First-principles data

crystal & symmetry & experiment & theory & volume [Å³/atom] \\
\hline
B1 RbF & - & volume 22.43 Å³/atom (diffraction) & GGA-PBEsol & 22.1 \\
hexagonal InS & P63/mmc, #194 & InS (Pnnm): volume 23.29 Å³/atom (diffraction) & PBE+D3(BJ) & 26.4 \\
tr6-CaSi2 & - & CaSi2 (P-3m1): volume 22.25 Å³/atom (diffraction) & PET-MAD-S 1.6 (machine-learned potential) & 21.9 \\
matlockite-type BaFI & P4/nmm & volume 28.74 Å³/atom (diffraction) & PET-MAD-S 1.6 (machine-learned potential) & 29.2 \\
trigonal WSeTe & P-3m1, #164 & - & PBE+D3(BJ) & 21.9 \\
monoclinic NbV3Se8 & C2/m, #12 & - & GGA-PBEsol & 19.1 \\
trigonal Zn3SSeTe & P3m1, #156 & - & GGA-PBE & 24.3 \\
monoclinic MgSnO2 & P21/m, #11 & - & GGA-PBEsol & 15.9 \\
LiZnP & F-43m & volume 16.08 Å³/atom (diffraction) & GGA-PBEsol & 15.2 \\
orthorhombic Rb2AgInBr3Cl3 & Fmm2, #42 & - & PET-MAD-S 1.6 (machine-learned potential) & 30.6 \\
hexagonal Zr3C2N & P6322, #182 & - & GGA-PBEsol & 12.4 \\
AlGa3AsP3 & R3m & - & r2SCAN+D3(BJ) & 20.9 \\
In2Ga3AlAs6 & Cm & - & MACE-MPA-0+D3(BJ) (machine-learned potential) & 24.7 \\
monoclinic ScAlN2 & Cm, #8 & - & GGA-PBE & 12.3 \\
GaAl3PAs3 & Cm & - & PET-OMAD-S (machine-learned potential) & 22.2 \\
monoclinic Ta4Nb2CN2 & C2, #5 & - & GGA-PBE & 13.7 \\
triclinic PdPtAs4 & P-1, #2 & - & r2SCAN meta-GGA & 20.0 \\
cubic BiSb3 & Fm-3m, #225 & - & PET-OMat-S (machine-learned potential) & 28.5 \\
monoclinic RuPtGeSi & P21, #4 & - & r2SCAN meta-GGA & 14.1 \\
monoclinic Al4SbPAs2 & Pm, #6 & - & GGA-PBEsol & 23.7 \\
Ca2MgPbGe2 & P-4m2 & - & PBEsol+D3(BJ) & 25.8 \\
rhombohedral LiCaMg3B3N6 & R-3m, #166 & - & r2SCAN meta-GGA & 10.6 \\
Mg3ZnSi4N8 & P1 & - & PET-MAD-S 1.6 (machine-learned potential) & 10.5 \\
tetragonal CePrH6 & P4/mmm, #123 & - & r2SCAN meta-GGA & 10.0 \\
orthorhombic GdScO3 & - & volume 12.47 Å³/atom (diffraction) & GGA-PBEsol & 12.3 \\
rhombohedral GaAlN2 & R-3m, #166 & - & PET-OMat-S (machine-learned potential) & 9.1 \\
orthorhombic LaGaO3 & Imma, #74 & LaGaO3 (Pnma): volume 11.74 Å³/atom (diffraction) & GGA-PBE & 12.2 \\
Al6PSb2As3 & Pm & - & PET-OMat-S (machine-learned potential) & 25.2 \\
rhombohedral AlInO3 & R3c, #161 & - & SevenNet-0 (machine-learned potential) & 10.6 \\
cubic InN & F-43m, #216 & InN (P63mc): volume 15.39 Å³/atom (diffraction) & DFT-LDA & 15.4 \\
monoclinic Na4Mg4Sb3P & Cm, #8 & - & MACE-MPA-0 (machine-learned potential) & 31.0 \\
rhombohedral MgSiP2 & R-3m, #166 & MgSiP2 (I-42d): volume 20.65 Å³/atom (diffraction) & PET-OMat-S (machine-learned potential) & 16.7 \\